Mg3NSb in Pm-3m (at 5 gigapascals) was studied in DFT-LDA, where its calculated electronic band gap equals 0.93 eV. When Mg3NSb (Pm-3m) is measured, the smallest direct gap is 1.3 eV (film, 295 K, optical absorption onset).
Ti2CoAl3 in R-3m was studied in MS-PBEl, where its calculated electronic band gap equals 0.00 eV.
Al3PAs2 in Imm2 (under biaxial strain of +3% in the (001) plane) was studied in B3LYP, where its calculated electronic band gap equals 2.48 eV.
AlBNAs in R3m (under biaxial strain of -3% in the (11-20) plane) was studied in revM11, where its calculated electronic band gap equals 5.31 eV.
MgZn4Se3Te2 in Cm (under biaxial strain of +2% in the (001) plane) was studied in HSE12s, where its calculated electronic band gap equals 2.30 eV.
HfPtSe2Te2 in C2/m was studied in r2SCAN+rVV10, where its calculated electronic band gap equals 0.00 eV.
Within PBEsol+DMFT, NbAg4 in I4/m is found to have a calculated electronic band gap of 0.00 eV.
SrRu2SiAs in I4mm was studied in HSE06 hybrid DFT, where its calculated electronic band gap equals 0.00 eV.
Mg3AlGaSe6 in R3m was studied in HSE06 hybrid DFT, where its calculated electronic band gap equals 0.52 eV.
Mg2BC2 in I4/mmm was studied in optB88-vdW, where its calculated electronic band gap equals 0.00 eV.
YNiB2 in Amm2 (+1.5% strain applied along the [100] axis) was studied in HSE06 hybrid DFT, where its calculated electronic band gap equals 0.00 eV.
Within DD-PBE0, iodine(I) chloride (ICl) in Cm is found to have a calculated electronic band gap of 2.96 eV.
SnS2 in Pnnm (on the lattice of PbS2) was studied in r2SCAN50, where its calculated electronic band gap equals 2.74 eV. When SnS2 (P-3m1) is measured, the band gap is 2.2 eV (n-type).
Sc2IrPd in P4/mmm was studied in HSE06 hybrid DFT, where its calculated electronic band gap equals 0.00 eV.
FrPtO2 in Cmcm was studied in HSE06 hybrid DFT, where its calculated electronic band gap equals 0.00 eV.
Within DFT-LDA, NaGaS2 in P-3m1 (in the unit cell of NaInS2) is found to have a calculated electronic band gap of 1.19 eV.
Within GGA-PBEsol, MgHg2ZnTe4 in R3m (remark: doubtful: the gap is so narrow that the bands may be crossed or inverted) is found to have a calculated electronic band gap of 0.12 eV.
Within HISS+SOC, BaY3Al8 in P3m1 is found to have a calculated electronic band gap of 0.00 eV.
Within GGA-PBEsol, MgIn2ZrN4 in I-42m is found to have a calculated electronic band gap of 1.38 eV.
Cs4SSe in R-3m was studied in r2SCAN meta-GGA, where its calculated electronic band gap equals 2.23 eV.
Within GGA-PBEsol, ScAlN2 in C2/m is found to have a calculated electronic band gap of 0.69 eV.
Within HSE06 hybrid DFT, Au4Ag in I4/mmm is found to have a calculated electronic band gap of 0.00 eV.
Within r2SCAN meta-GGA, InAl3Sb4 in I-42m (under biaxial strain of -2% in the (100) plane) is found to have a calculated electronic band gap of 1.24 eV.
CsNaPH in P3m1 (at 1 gigapascals) was studied in HSE06 hybrid DFT, where its calculated electronic band gap equals 2.02 eV.
Within DFT-LDA, silver aluminum ditelluride (AgAlTe2) in Pmn2_1 (+1.6% equibiaxial strain in (100), other strain components zero) is found to have a calculated electronic band gap of 0.00 eV. When unstrained AgAlTe2 (I-42d) is measured, the band gap is 2.27 eV (300 K, room-temperature measurement quoted from Tell et al.).
Sn3SeS in Cmcm was studied in HSE06 hybrid DFT, where its calculated electronic band gap equals 0.00 eV.
1T-titanium disulphide in P-3m1 was studied in HSE06+D3(BJ), where its calculated electronic band gap equals 0.38 eV. In experiments on it, the band gap is 0.3 eV (CdI2 type, single crystal).
Within r2SCAN-L, MgSi in Pnma is found to have a calculated electronic band gap of 0.00 eV.
Within HSE06 hybrid DFT, Pb3Sn2SeTe4 in I4mm is found to have a calculated electronic band gap of 0.50 eV.
Within HSE06 hybrid DFT, W4Ru in I4/mmm (in the unit cell of W4Ag) is found to have a calculated electronic band gap of 0.00 eV.
Within HISS, yttrium orthoniobate (YNbO4) in P2/c (-1.2% strain applied along the [100] axis) is found to have a calculated electronic band gap of 5.91 eV. Experiment gives YNbO4 (C2/c) an optical gap of 4.4 eV (at an unstated temperature, from Tauc plots of transmittance, on a single crystal).
Ba2MgS2Br2 in I4/mmm (+2% biaxial strain in the (100) plane, other dimensions held) was studied in r2SCANh, where its calculated electronic band gap equals 3.49 eV.